Calculated properties

formula & symmetry & system & method & remark & result & measured \\
\hline
Ca$_3$GeS & Imma & -4.5% uniaxial deformation along [010], cell otherwise fixed & PET-OMat-S+D3(BJ) (machine-learned potential) & - & elastic strain energy 12.09 meV/atom; axial stress under uniaxial loading (tensile positive) -3.094 GPa & - \\
Au3Ag4In5 & P3m1 & - & LDA & - & theoretical VBM–CBM gap 0.00 eV & - \\
monoclinic ReMo$_3$S$_6$Se$_2$ & Cm, #8 & -1.5% biaxial strain in the (100) plane & PBE+D3(BJ) & - & theoretical VBM–CBM gap 0.00 eV & - \\
hcp Ca & P63/mmc & - & PET-MAD-S 1.6 (machine-learned potential) & - & cell volume per atom 43.5 Å^3/atom & Ca (Fm-3m): volume 43.93 Å³/atom (298 K, diffraction) \\
ZrTiSi$_2$ & Pmmm & 8 GPa & optB88-vdW & - & density of states N(E) averaged over approximately E$_F$ ± 0.2 eV 0.481 states/eV per atom; average electron speed at the Fermi level 4.838 10⁵ m/s & - \\
W$_3$CrO$_{12}$ & Cm & 5 GPa & PET-MAD-S 1.6 (machine-learned potential) & - & cell volume per atom 13.1 Å^3/atom & - \\
Pb$_2$ZrTiO$_6$ & I4mm & - & r2SCANh & - & theoretical VBM–CBM gap 3.45 eV & - \\
KCuZrS$_3$ & Cmcm & - & PBE & - & unit-cell edge length a 3.767 Å; cell length b 14.35 Å; c 9.825 Å; density ρ 3.628 g cm⁻³; mean NN distance 2.505 Å & a = 3.73, b = 13.915, c = 9.754 Å (single crystal, 113 K, single-crystal X-ray diffraction, on the paper's own axes) \\
WMoAgAl$_5$ & P4/mmm & - & LDA & - & cell volume per atom 14.9 Å^3/atom & - \\
epsilon-ZrH$_2$ & I4/mmm & - & PBE & - & lowest optical phonon frequency at Γ (imaginary shown as negative) 1015 cm⁻¹ & - \\
W4Se5Te3 & Cm & - & PBE+D3(BJ) & - & shortest bond length from Se to its first coordination sphere 2.528 Å; d$_{max}$ from Se to its first coordination shell 2.553 Å & - \\
MoW$_3$S$_8$ & Imm2 & (001)-plane biaxial strain: +1.6%, cell clamped out of plane & GFN1-xTB (tight binding) & - & electron effective mass 0.77 mₑ & - \\
Ga$_2$ScAlO$_6$ & R3 & - & MACE-MPA-0 (machine-learned potential) & - & compression modulus 185 GPa & - \\
WZ InAs & - & biaxial ε$_∥$ = -2%, (0001) plane & HSE06 & - & theoretical smallest direct gap 0.538 eV & InAs (wurtzite, P63mc): band gap 0.44 eV (nanostructure, 300 K, polarized photocurrent spectroscopy) \\
ScInN$_2$ & P4/mmm & - & PBEsol & - & elastic constant C$_{33}$ 309.9 GPa; elastic constant C$_{44}$ 129.8 GPa & - \\
CdZnS$_2$ & R3m & - & PBEsol & doubtful & zero-frequency electronic refractive index (directional average) 2.510 & - \\
In$_3$GaS$_4$ & I$\bar{4}$2m & - & r²SCAN & - & cell volume per atom 24.5 Å^3/atom & - \\
Th$_2$In & I4/mcm & - & r²SCAN & - & density ρ 10.40 g cm⁻³; mean NN distance 3.225 Å; unit-cell edge length a 7.840 Å; c 6.014 Å; mean distance between the indium site and the 2 closest atoms 3.007 Å & a = 7.787, c = 6.113 Å \\
WMo$_7$ & P2/m & [001], [010] shear strain component = +1.2% & EAM (force field) & - & elastic strain energy 0.868 meV/atom; shearing stress (τ) 1.477 GPa & - \\
Mn$_6$IrPt & P$\bar{6}$m2 & biaxial ε$_∥$ = +1%, (0001) plane & LDA & - & total density of states (TDOS) at E$_F$ 0.734 states/eV per atom & - \\
Al$_2$B$_2$N$_3$P & P3m1 & - & PBE+D3(BJ) & - & density of states N(E) averaged over approximately E$_F$ ± 0.4 eV 0.130 states/eV per atom & - \\
In$_2$PSb & P$\bar{4}$m2 & - & r²SCAN & - & compression modulus 54 GPa & - \\
AuSbSSe & R3m & at 4 GPa & PBE+D3 & doubtful: the gap is so narrow that the bands may be inverted & electron effective mass 0.22 mₑ & - \\
WSi2 & P6/mmm & - & r²SCAN & - & density of states N(E) averaged over approximately E$_F$ ± 0.2 eV 0.411 states/eV per atom; average electron speed at the Fermi level 8.157 10⁵ m/s; total-energy difference E − E_P6222 664.1 meV/atom & - \\